PdFeBi2O6 (P-1)
functional: r2SCAN+U+rVV10
density ρ: 8.85 g/cm³
formation energy with respect to competing phases: 38 meV per atom

Ir2CuO5 (P2/m)
functional: r²SCAN
mean atomic volume: 11 Å³ per atom

Al2FeZnTe6 (P1)
functional: r2SCAN+rVV10
formation energy per atom: -0.4 eV per atom

cobalt(III) fluoride (C2/m), transition: Néel
functional: HSE06 fit to orders
Néel temperature in the mean-field approximation from a fit to HSE06 energies of magnetic configurations: 544 K
paramagnetic Curie temperature θp by energy-mapping analysis with HSE06: -567 K
magnon bandwidth W from a fit to HSE06 energies of magnetic configurations: 72 meV
magnon velocity from HSE06 energy mapping: 23.3 km s⁻¹

AlMn4Ti5 (P4/mmm)
functional: GGA-PBEsol
shear modulus μ: 63 GPa
elastic modulus (E): 169 GPa

ZrPdCa2O6 (Pmma)
functional: r²SCAN
mean atomic volume: 12 Å³ per atom

Mn5MoTaHf2 (R-3m)
functional: r²SCAN
mean atomic volume: 15 Å³ per atom

Sc4Si3 (Cmcm)
functional: r²SCAN
density ρ: 3.30 g/cm³
formation energy with respect to competing phases: 67 meV per atom
E_coh per atom: 5.07 eV per atom
DOS at the Fermi level: 0.56 per eV per atom

TaN2 (Amm2)
functional: the learned potential PET-MAD, at its own relaxed structure and not DFT's
MLIP-relaxed volume: 12.31 Å³ per atom
ML-potential energy of formation for structures optimised with the same potential: -0.872 eV per atom
formation energy with respect to competing phases, with relaxations and energies from the same ML interatomic potential: 258 meV per atom

Al5InMn3 (P4/nmm)
functional: r²SCAN
maximum on-site magnetic moment: 3.47 Bohr magnetons
μ_0M_s: 0.00 T
absolute value of the spin polarization at EF: 0.00 %
energy advantage of parallel spin alignment over the best alternative arrangement: -60 meV per magnetic atom

SiS3 (P-1)
functional: the learned potential PET-MAD, at its own relaxed structure and not DFT's
MLIP-relaxed volume: 26.98 Å³ per atom
ML-potential energy of formation for structures optimised with the same potential: -0.556 eV per atom
formation energy with respect to competing phases, with relaxations and energies from the same ML interatomic potential: 13 meV per atom

MoWO5 (P21/c)
functional: r2SCAN+rVV10
density ρ: 7.42 g/cm³
formation energy with respect to competing phases: 60 meV per atom
E_coh per atom: 6.29 eV per atom
DOS at the Fermi level: 0.12 per eV per atom

CaGa5Si3 (Pm)
functional: r²SCAN
total magnetic moment per atom: 0.0 μB per atom

SrFe2SiO5 (P21/c)
functional: r2SCAN+U
formation energy per atom: -2.5 eV per atom

Ir3BSb (I4/mmm)
functional: r2SCAN+rVV10
density ρ: 15.64 g/cm³
formation energy with respect to competing phases: 367 meV per atom
E_coh per atom: 6.25 eV per atom
DOS at the Fermi level: 0.79 per eV per atom

Ga2V5Ti (R3m)
functional: r²SCAN
maximum on-site magnetic moment: 1.97 Bohr magnetons
μ_0M_s: 0.09 T
absolute value of the spin polarization at EF: 59 %

CuMn2(013) surface (Immm)
functional: r²SCAN
electron work function: 4.5 eV

Ni4Si3 (I4/mmm)
functional: r²SCAN
total magnetic moment per atom: 0.0 μB per atom

MoCrF7 (P21/c)
functional: r2SCAN+U+rVV10
density ρ: 4.20 g/cm³
formation energy with respect to competing phases: 15 meV per atom

CoPd2O2 (P-3m1)
functional: r²SCAN
formation energy per atom: -0.7 eV per atom

Zn2Ni2O5 (P-1)
functional: r2SCAN+U
remark: the magnetic order is undecided
maximum on-site magnetic moment: 1.65 Bohr magnetons
μ_0M_s: 0.26 T
absolute value of the spin polarization at EF: 76 %
energy advantage of parallel spin alignment over the best alternative arrangement: 2 meV per magnetic atom

Mn3YB2(20-21) surface (P6/mmm)
functional: r²SCAN
electron work function: 3.6 eV

zinc-blende GeSi (F-43m)
functional: r²SCAN
formation energy per atom: 0.0 eV per atom

4H-barium rhodate
functional: GGA-PBEsol
mean atomic volume: 13 Å³ per atom
experimental value: volume 13.78 Å³/atom (diffraction)